DFT results

When LaZn2GaAl (Imm2) is calculated with LDA, the cell volume per atom is 18.6 Å³/atom.

We ran r2SCAN on Al2PSb (C2/m) and found that its cell volume per atom is 19.6 Å³/atom.

In the lab, H3BOF4 (P-1) at ambient pressure shows a volume of 9.84 Å³/atom (diffraction). We ran PET-OMAD-S+D3(BJ) (machine-learned potential) on H3BOF4 (P-1) (at 4.5 GPa) and found that its cell volume per atom is 7.7 Å³/atom.

When D022 titanium trialuminide is calculated with PBEsol, the cell volume per atom is 15.6 Å³/atom.

When IrPt2 (P-3m1) is calculated with PBEsol, the cell volume per atom is 14.7 Å³/atom.

We ran HISS+SOC on TiCuAl4 (Cmmm) and found that its cell volume per atom is 18.0 Å³/atom.

We ran r2SCAN+rVV10 on Ga2PAs (Cm) and found that its cell volume per atom is 21.2 Å³/atom.

We ran r2SCAN+D3(BJ)-ATM+SOC on K3Ag3BiP (R3m) and found that its cell volume per atom is 28.5 Å³/atom.